PbWO4 in #141 | HSE06@PBE | theoretical band gap Eg 5.06 eV; vs measured: PbWO4 (I41/a): optical gap 4.2 eV (room-temperature reflectance maximum)
Ga2TeSe in P-6m2, at 2 GPa | HSE06@PBE | theoretical band gap Eg 0.79 eV; vs measured: GaTe0.5Se0.5 (alloy, monoclinic, C2/m): band gap 1.8 eV (nanostructure, photoluminescence)
Si7Ge3Sn4 in #160, pressure: 4.5 GPa | r²SCAN+SOC | theoretical band gap Eg 0.00 eV
Mo3CrN4 in #12 | HSEsol | theoretical band gap Eg 0.00 eV
tungstenite (WS2) in #194, uniaxial strain ∥ [11-20]: -2.25% | DFT-LDA | theoretical band gap Eg 0.83 eV; vs measured: unstrained WS2 (P63/mmc): band gap 1.3 eV (approximate)
B4 MgS, optimized starting from the Cmc2_1 phase | TPSS | theoretical band gap Eg 3.72 eV
SrRuS3 in #221 | GGA-PBE | theoretical band gap Eg 0.00 eV
ZrNbC2 in #166, under uniaxial strain of +1.5% in the [0001] direction, other dimensions fixed | GGA-PBE | theoretical band gap Eg 0.00 eV